DFT results

## Al8 As3 P4 Sb1 (space group #156), -2.25% [11-20] uniaxial strain
SevenNet-0 (machine-learned potential) results
remark: without LO-TO splitting
highest-frequency Γ mode without LO–TO splitting: 415 cm⁻¹

## As1 Te1 Y2 (space group #166)
LDA results
density of states within about 0.2 eV of the Fermi energy: 0.360 states/eV per atom
mean Fermi speed: 6.455 10⁵ m/s

## trigonal barium silicide, at 0.5 GPa
PET-OMAD-S (machine-learned potential) results
cell volume per atom: 24 Å^3/atom
lab value: BaSi2 (P-3m1) at ambient pressure: volume 25.20 Å³/atom (diffraction)

## 3R-MoS2 (space group R3m), +3% uniaxial strain along [0001]
PET-OMat-S+D3(BJ) (machine-learned potential) results
mean κ_lat (T = 300 K): 63.99 W/(m K)
lattice contribution to the thermal conductivity normal to the c axis at 300 K: 95.42 W/(m K)
lattice thermal conductivity parallel to c (300 K): 1.135 W/(m K)
orientation-averaged phonon thermal conductivity at 300 K for isotopically pure material: 75.96 W/(m K)
lab value: unstrained MoS2 (P63/mmc): thermal conductivity 52 W/(m K) (298 K, few-layer), thermal conductivity 52 W/(m K) (in the basal plane, 298 K, few-layer, laser-power-dependent Raman); unstrained MoS2 (phase not stated): thermal conductivity 4.75 W/(m K) (along c, 298 K, bulk, approximate value)

## Ag1 N1 Ti2 Zr1 (space group #123)
r²SCAN results
a-axis lattice constant: 4.153 Å
unit-cell parameter c: 4.451 Å
theoretical density: 6.680 g/cm³
mean nearest-neighbor separation: 2.278 Å
d_min(Ag–first shell): 2.937 Å
distance from Ag to its farthest first-shell neighbor: 3.044 Å

## ordered Mg0.25Hg0.75Se (space group #221)
PET-OMat-S (machine-learned potential) results
G_Hill: 23.90 GPa
Hill-averaged Young's modulus: 62.93 GPa
highest zone-center phonon frequency of the computed cell: 145.9 cm⁻¹
ν_VRH: 0.317
longitudinal acoustic velocity (polycrystalline average): 3.289 km/s
transverse elastic wave velocity in the polycrystal: 1.704 km/s

## disilicon carbide (space group #119)
SOGGA11 results
density of states within about 0.2 eV of the Fermi energy: 0.237 states/eV per atom

## C1 In2 N1 Sc4 (space group #164)
GGA-PBEsol results
wavenumber of the lowest-lying optical phonon at the Brillouin zone centre (negative if imaginary): 60.09 cm⁻¹
ab-plane electron-phonon resistivity at 300 K: 16.34 μΩ-cm
e-ph resistivity at 300 K (I ∥ c): 663.2 μΩ-cm
electron-phonon mass enhancement parameter λ: 0.303
electron mean free path at 300 K: 7.539 nm

## Cu2 In6 La1 Y1 (space group #38)
HSE results
density of states within about 0.2 eV of the Fermi energy: 0.202 states/eV per atom

## Cd1 In6 Y3 Zn2 (space group #12), +1% [010] uniaxial strain
r2SCAN+D3(BJ)-ATM results
density of states within about 0.4 eV of the Fermi energy: 0.329 states/eV per atom
strain-induced change in total energy: 0.768 meV per atom
tension-positive uniaxial stress: 1.085 GPa

## Cd3 Se2 Te3 Zn2 (space group #44), +2% (010) biaxial strain, out-of-plane dimension fixed
HSE results
computed bandgap: 1.3 eV

## Ga2 Ge1 Te1 (space group #122)
PET-OMat-S (machine-learned potential) results
G_Hill: 26.13 GPa
Hill-averaged Young's modulus: 64.60 GPa
C11: 65.02 GPa
C12: 29.60 GPa
C13: 28.15 GPa
C33: 65.40 GPa